| formula | symmetry | system | method | remark | result | experiment |
|---|---|---|---|---|---|---|
| La3Ge | I4/mmm, no. 139 | - | BEEF-vdW | - | D(E) averaged from about 0.2 eV below to about 0.2 eV above E_F 1.325 states/eV per atom; mean magnitude of the group velocity on the Fermi surface 3.621 10⁵ m/s | - |
| NbTaAl2 | Cmmm, no. 65 | - | rev-vdW-DF2 | - | D(E) averaged from about 0.2 eV below to about 0.2 eV above E_F 0.477 states/eV per atom; mean magnitude of the group velocity on the Fermi surface 4.741 10⁵ m/s | - |
| Pt2RhCu3 | P4/mmm | - | HSE06 | - | D(E) averaged from about 0.2 eV below to about 0.2 eV above E_F 0.429 states/eV per atom; spin polarization near the Fermi level -34.80 %; maximum local spin moment 1.347 Bohr magnetons | - |
| TiTaNbRh | F-43m, no. 216 | - | HSE06 | - | D(E) averaged from about 0.2 eV below to about 0.2 eV above E_F 0.849 states/eV per atom | - |
| SrPb2SnO | P4/mmm | on the lattice of Ba2SrSnO | SCAN+rVV10 | doubtful | D(E) averaged from about 0.2 eV below to about 0.2 eV above E_F 0.279 states/eV per atom | - |
| BaCuIn5 | P4/mmm, no. 123 | - | HSE06 | doubtful: the k-mesh, or the interpolation on it, may be too coarse | D(E) averaged from about 0.2 eV below to about 0.2 eV above E_F 0.426 states/eV per atom | - |
| Pt | R-3m, no. 166 | - | PBEsol | - | D(E) averaged from about 0.2 eV below to about 0.2 eV above E_F 1.829 states/eV per atom; mean magnitude of the group velocity on the Fermi surface 3.490 10⁵ m/s; unscreened plasma energy averaged over polarisation directions 7.391 eV; free-carrier plasma energy in the ab plane 7.861 eV; Drude ħω_p (c-axis component) 6.348 eV; orientation-averaged ρλ product 4.272 10⁻¹⁶ Ω m² | Pt (Fm-3m): plasma energy = 5.1 eV, plasma energy = 5.15 eV (Drude fit by eye to infrared optical constants) |
| MgSc2Rh | P4mm, no. 99 | at p = 6 GPa | optB86b-vdW | - | D(E) averaged from about 0.2 eV below to about 0.2 eV above E_F 1.295 states/eV per atom; mean magnitude of the group velocity on the Fermi surface 1.912 10⁵ m/s; maximum local spin moment 0.000 Bohr magnetons | - |
| LaSrMgIn | F-43m, no. 216 | - | BEEF-vdW | - | D(E) averaged from about 0.2 eV below to about 0.2 eV above E_F 0.735 states/eV per atom; mean magnitude of the group velocity on the Fermi surface 3.087 10⁵ m/s | - |
| ScTeSe | Cm | - | r2SCAN | - | D(E) averaged from about 0.2 eV below to about 0.2 eV above E_F 0.311 states/eV per atom | - |
| Pt7Ni2 | P-31m | - | HSE06 | - | D(E) averaged from about 0.2 eV below to about 0.2 eV above E_F 0.508 states/eV per atom; spin polarization near the Fermi level -8.32 %; maximum local spin moment 1.487 Bohr magnetons | - |
| TiSnS2Se2 | Pm, no. 6 | at p = 2 GPa | LDA | - | D(E) averaged from about 0.2 eV below to about 0.2 eV above E_F 0.285 states/eV per atom | - |
| CaEr2S3 | P-3m1, no. 164 | - | LDA | - | D(E) averaged from about 0.2 eV below to about 0.2 eV above E_F 0.976 states/eV per atom; spin polarization near the Fermi level -76.93 %; maximum local spin moment 2.599 Bohr magnetons | - |
| MgSnTe2 | R-3m, no. 166 | at p = 2 GPa | r2SCAN | - | D(E) averaged from about 0.2 eV below to about 0.2 eV above E_F 0.021 states/eV per atom | - |
| MoRu3 | P63/mmc, no. 194 | - | MS-PBEl | - | D(E) averaged from about 0.2 eV below to about 0.2 eV above E_F 0.932 states/eV per atom | - |
| Nb4Se3S | P-6m2, no. 187 | at p = 5 GPa | revTPSS | doubtful: the average over energy may be far from the value at the Fermi level itself, and can even change the other way | D(E) averaged from about 0.2 eV below to about 0.2 eV above E_F 0.514 states/eV per atom | - |
| Fr2ZnF5 | P4/mmm, no. 123 | -2% [110] uniaxial strain | r2SCAN | doubtful: the average over energy may be far from the value at the Fermi level itself, and can even change the other way | D(E) averaged from about 0.2 eV below to about 0.2 eV above E_F 0.877 states/eV per atom | - |
| NdFeSi3 | I4mm, no. 107 | - | PBEsol | - | D(E) averaged from about 0.2 eV below to about 0.2 eV above E_F 1.435 states/eV per atom; spin polarization near the Fermi level 69.81 %; maximum local spin moment 3.049 Bohr magnetons | - |
| RuCu3Al2 | Cmmm, no. 65 | using the NiCu3Al2 cell parameters | r²SCAN+rVV10 | - | D(E) averaged from about 0.2 eV below to about 0.2 eV above E_F 0.450 states/eV per atom | - |
| VRuCoSi3 | R3m | -1% biaxial strain in the (0001) plane | AM05 | - | D(E) averaged from about 0.2 eV below to about 0.2 eV above E_F 0.609 states/eV per atom | - |
| LaAuZn2Ga | I4mm, no. 107 | - | r2SCAN | - | D(E) averaged from about 0.2 eV below to about 0.2 eV above E_F 0.447 states/eV per atom; unscreened plasma energy averaged over polarisation directions 5.168 eV; free-carrier plasma energy in the ab plane 5.141 eV; Drude ħω_p (c-axis component) 5.219 eV; orientation-averaged ρλ product 12.93 10⁻¹⁶ Ω m²; basal-plane ρλ 12.24 10⁻¹⁶ Ω m² | - |
| AuRhIn2 | P4/mmm, no. 123 | - | r2SCAN | - | D(E) averaged from about 0.2 eV below to about 0.2 eV above E_F 0.408 states/eV per atom; mean magnitude of the group velocity on the Fermi surface 7.555 10⁵ m/s; unscreened plasma energy averaged over polarisation directions 6.424 eV; free-carrier plasma energy in the ab plane 6.705 eV; Drude ħω_p (c-axis component) 5.821 eV; orientation-averaged ρλ product 10.42 10⁻¹⁶ Ω m² | - |
| LiAg3 | Pm-3m, no. 221 | - | PBEsol | doubtful | D(E) averaged from about 0.2 eV below to about 0.2 eV above E_F 0.334 states/eV per atom; mean magnitude of the group velocity on the Fermi surface 9.343 10⁵ m/s | - |
| Ta2InAl | I-4m2, no. 119 | - | LDA | - | D(E) averaged from about 0.2 eV below to about 0.2 eV above E_F 0.624 states/eV per atom; mean magnitude of the group velocity on the Fermi surface 4.032 10⁵ m/s | - |